DFT results

Calculations on Sn2Cr (I4/mmm) with DFT-PBEsol yield a density of states within about 0.2 eV of the Fermi level of 0.447 states/eV per atom, a mean Fermi velocity of 1.844 10⁵ m/s, a shear modulus (Hill average) of 65.43 GPa, a Young's modulus (Hill average) of 164.9 GPa, an elastic constant C11 of 181.5 GPa and an elastic constant C12 of 86.06 GPa. With DD-r2SCANH, we obtain for GaPOS3 (P1) (+2.4% uniaxial deformation along [001], cell otherwise fixed) a calculated band gap of 4.98 eV. With HSEsol, we obtain for silicon monoselenide (SiSe) (P-1) (remark: doubtful) a calculated band gap of 0.32 eV. Calculations on NiFe2W (P4/mmm) (pressurized to 5 GPa) with PET-OMat-S (machine-learned potential) yield a volume of 11.5 Å³ per atom. Calculations on ordered BeSe0.5Te0.5 (I-42d) (+2.25% biaxial strain parallel to (100)) with DFT (r2SCAN) yield a calculated smallest direct gap of 2.725 eV. Calculations on ordered In0.8Ga0.2P (I-4) with mTASK yield a calculated smallest direct gap of 2.055 eV. Experimentally, In0.8Ga0.2P (alloy, F-43m) has a band gap of 1.54 eV (single crystal, 300 K, direct, absorption). Calculations on 3R-MoSe2 (R3m) with HSE06+D3(BJ) yield a calculated band gap of 1.38 eV. As measured, MoSe2 (3-layer polytype, R3m) has an optical gap of 1.51 eV (nanostructure, 2 layers, photoluminescence). Calculations on AuNi2ZnN (P4/mmm) (constrained to the MgNi2AuN lattice) with PET-OMat-S (machine-learned potential) (remark: without LO-TO splitting) yield a highest zone-center phonon of 511 cm⁻¹. Calculations on TiW2NbC4 (Cmm2) with PET-OMat-S (machine-learned potential) (remark: without LO-TO splitting) yield a highest zone-center phonon of 627 cm⁻¹. With DFT (r2SCAN), we obtain for MoTiCAs (P63mc) a formation energy of -0.67 eV per atom. Calculations on B5P2AsSb2 (C2) with hybrid DFT (HSE06) yield a calculated band gap of 1.68 eV. Calculations on Na2V2Br5Cl (Amm2) with hybrid DFT (HSE06) (remark: not the ground state) yield a lowest optical phonon at the zone centre (negative if imaginary) of -62.26 cm⁻¹.